{"compound": "Sr3Sn2O7", "space_group": "#63", "system": "K at the Sr position (5-fold site), 1 in every 12 substituted", "method": "HISS", "calculated widest band gap in the vicinity of the Fermi level [eV]": 4.204, "calculated HOMO-LUMO gap [eV]": 0.558, "total magnetization of the cell [μB]": 1, "maximum local spin moment [μB]": 0.674}
{"compound": "Ga4B3P7", "space_group": "#8", "system": "neutral P vacancy (site 5 of 7), 42-atom simulation cell", "method": "DD-PBE0", "calculated widest band gap in the vicinity of the Fermi level [eV]": 0.377, "calculated HOMO-LUMO gap [eV]": 0.377, "total magnetization of the cell [μB]": 1, "maximum local spin moment [μB]": 0.308}
{"compound": "K3NaZn2Sn2", "space_group": "Pm", "system": "neutral H interstitial, 32-atom cell", "method": "B3LYP", "remark": "doubtful: the k-mesh, or the interpolation on it, may be too coarse", "calculated widest band gap in the vicinity of the Fermi level [eV]": 0.378, "total magnetization of the cell [μB]": 1}
{"compound": "CrPO5", "system": "S at the P position in a sheet, 1 in every 4 substituted", "method": "mBEEF", "calculated widest band gap in the vicinity of the Fermi level [eV]": 1.518, "calculated HOMO-LUMO gap [eV]": 0.000}
{"compound": "GaAl2PSb2", "space_group": "P1", "method": "r²SCAN", "calculated widest band gap in the vicinity of the Fermi level [eV]": 0.469, "calculated HOMO-LUMO gap [eV]": 0.469}
{"compound": "rhombohedral double perovskite Ba2BiTaO6", "method": "HISS", "calculated widest band gap in the vicinity of the Fermi level [eV]": 4.145, "calculated HOMO-LUMO gap [eV]": 4.145, "experimental value": "Ba2BiTaO6 (R-3): band gap = 3.2 eV (film, 40 nm, optical absorption)"}
{"compound": "RbCaH3", "space_group": "#221", "system": "Y at the Ca position, 1 in every 8 substituted", "method": "HSE", "calculated widest band gap in the vicinity of the Fermi level [eV]": 4.047, "calculated HOMO-LUMO gap [eV]": 0.000}
{"compound": "ordered Mg0.125Cd0.875S0.125Se0.875", "space_group": "#156", "system": "neutral Se vacancy (site 4 of 7), 48-atom simulation cell", "method": "MN15", "calculated widest band gap in the vicinity of the Fermi level [eV]": 2.812, "calculated HOMO-LUMO gap [eV]": 2.812}
{"compound": "hexagonal-diamond Ge", "space_group": "#194", "system": "substitutional B atom, 1 in every 48 substituted", "method": "HSE", "calculated widest band gap in the vicinity of the Fermi level [eV]": 0.373, "calculated HOMO-LUMO gap [eV]": 0.000}
{"compound": "2H-CuAlO2", "space_group": "P63/mmc", "system": "Pt substituting for Cu, 1 in 8", "method": "RS-DDH", "calculated widest band gap in the vicinity of the Fermi level [eV]": 1.119, "calculated HOMO-LUMO gap [eV]": 0.534, "total magnetization of the cell [μB]": 1, "maximum local spin moment [μB]": 0.282}
{"compound": "NbMo2ReS8", "space_group": "#44", "system": "neutral S vacancy (site 4 of 4), 24-atom simulation cell", "method": "HSE06+D3(BJ)", "calculated widest band gap in the vicinity of the Fermi level [eV]": 0.811, "calculated HOMO-LUMO gap [eV]": 0.811}
{"compound": "Se2S", "space_group": "#4", "system": "Sb at the Se position (site 2 of 2), 1 in every 24 substituted", "method": "r2SCAN+D3(BJ)", "calculated widest band gap in the vicinity of the Fermi level [eV]": 0.722, "calculated HOMO-LUMO gap [eV]": 0.722}
{"compound": "GeSi4C4Sn", "space_group": "I-4", "system": "neutral Si-on-Sn antisite, 40-atom cell", "method": "HSE", "calculated widest band gap in the vicinity of the Fermi level [eV]": 1.688, "calculated HOMO-LUMO gap [eV]": 1.688}
{"compound": "NiHgF6", "space_group": "#148", "method": "r²SCAN", "calculated widest band gap in the vicinity of the Fermi level [eV]": 1.708, "calculated HOMO-LUMO gap [eV]": 1.708}
{"compound": "Sc7CoBr12", "space_group": "R-3", "system": "Hf substituting for Sc (next to 5 Br and 1 Co), 7.14% Hf", "method": "HSE", "remark": "doubtful", "calculated widest band gap in the vicinity of the Fermi level [eV]": 0.747}
{"compound": "MgC2O4", "space_group": "#14", "method": "HSE", "calculated widest band gap in the vicinity of the Fermi level [eV]": 5.268, "calculated HOMO-LUMO gap [eV]": 5.268}
{"compound": "Ge3Si", "space_group": "Cmcm", "method": "r2SCANh+SOC", "calculated widest band gap in the vicinity of the Fermi level [eV]": 0.860, "calculated HOMO-LUMO gap [eV]": 0.860}
{"compound": "ordered In0.6Ga0.4As0.6Sb0.4", "space_group": "#22", "method": "HSE", "calculated widest band gap in the vicinity of the Fermi level [eV]": 0.260, "calculated HOMO-LUMO gap [eV]": 0.260}
{"compound": "InSeS", "space_group": "#14", "method": "HSE", "calculated widest band gap in the vicinity of the Fermi level [eV]": 2.140, "calculated HOMO-LUMO gap [eV]": 2.140}
{"compound": "ZrIBr2", "space_group": "#38", "method": "HISS", "remark": "doubtful", "calculated widest band gap in the vicinity of the Fermi level [eV]": 1.258}
{"compound": "CrIn2SbO8", "space_group": "Cmmm", "system": "Cl substituting for O (next to 1 Cr), 1 in 16", "method": "HSE", "remark": "doubtful: the cells may differ in a second way, such as a distortion that only some of them made, so their differences needn't come from the stated change", "calculated widest band gap in the vicinity of the Fermi level [eV]": 2.095, "calculated HOMO-LUMO gap [eV]": 2.095}
{"compound": "ordered Mg0.2Zn0.8S0.6Te0.4", "space_group": "#160", "method": "N12", "calculated widest band gap in the vicinity of the Fermi level [eV]": 0.485, "calculated HOMO-LUMO gap [eV]": 0.485}
{"compound": "ordered Ge0.5625Si0.4375", "space_group": "#160", "method": "r²SCAN", "calculated widest band gap in the vicinity of the Fermi level [eV]": 0.588, "calculated HOMO-LUMO gap [eV]": 0.588}
{"compound": "Ga5AlP6", "space_group": "#115", "system": "Mg at the Ga position (site 3 of 3), 1 in every 20 substituted", "method": "HSE", "calculated widest band gap in the vicinity of the Fermi level [eV]": 2.099, "calculated HOMO-LUMO gap [eV]": 0.000}